Calculated properties

When a neutral vacant O site (6-fold site) in Ba3Er2O5Cl2 in I4/mmm (24-atom supercell) is calculated with PBEsol, the average outward displacement of the defect's nearest neighbors is -0.050 Å and the maximum host-atom displacement is 0.056 Å.
We ran HSE06 on Pd substituting for Co (site 4 of 4) in Co8Ge5Si3 in R3 (1 in 16) and found that its substitution energy is -0.38 eV.
We ran r²SCAN on Nb2CoAl3 in P63/mmc and found that its volume per atom is 14.7 Å³ per atom.
Measurements on TiSe2 (single layer, (1x1) normal phase, P-3m1) find a band gap of 0.1 eV (monolayer, film, 300 K, ARPES). We ran HSE06+D3(BJ) on a 2D sheet of titanium diselenide (TiSe2) in R-3m (2 monolayers) and found that its computed band gap is 0.00 eV.